[DFT-PBEsol] Zr5FeSb3 (P63/mcm), Mn substituting for Fe, 1 in 4: energy of substitution = 0.5 eV
[DFT-PBEsol] TiSi3O8 (P3), neutral O vacancy (site 1 of 4), 36-atom cell, from the pure elements: E_form = 5.4 eV
[optB88-vdW] IrRhZnAl (F-43m), (110) surface, 8.4 Å film (remark: doubtful): DOS near E_F (about ±0.2 eV) = 0.571 states/eV per atom
[DD-r2SCANH] Li8N2Te (I4_1md, no. 109): calculated largest E_g near the Fermi energy = 4.038 eV, calculated E_LUMO − E_HOMO = 4.038 eV
[DFT-HSE06] Zr7NbNi (Fmm2, no. 42) (remark: doubtful: the cell and its end members may not have kept one structure): energy of mixing ΔE_mix (reference states: Zr8Ni and Nb8Ni, both in space group I4/mmm) = 51.78 meV atom⁻¹
[rev-vdW-DF2] Mo5RuIrAl (Pmm2, no. 25), neutral Mo antisite on the Ru site (Mo_Ru), 32 atoms per supercell: DOS near E_F (about ±0.4 eV) = 0.667 states/eV per atom
[DFT-PBEsol] ordered Mg0.2Cd0.8O (110) surface (I4/mmm, no. 139), 4.6 Å thick film: ionization potential = 4.8 eV
[DFT-PBEsol] CrV2MoN4 (11-20) surface (P3m1, no. 156), 5.5 Å thick film: work function = 4.1 eV
[DFT-HSE06] K2NiF4-type Ca2SiO4 (I4/mmm): mean atomic volume = 11 Å³ per atom; vs experimental value: Ca2SiO4 (P21/c): volume = 14.02 Å³/atom (298 K, diffraction)
[DFT-PBEsol] Au2AgZn4 (10-11) surface (R-3m, no. 166), 11.1 Å thick film: surface energy = 1.2 J/m2
[DFT-PBEsol] HgAsP, (11-20) film, thickness: approx. 9 Å, indexing: ordered cell: CBM depth below vacuum = 4.5 eV
[DFT-r2SCAN] NbMoS2Se2 (P-1, no. 2): DOS near E_F (about ±0.4 eV) = 0.516 states/eV per atom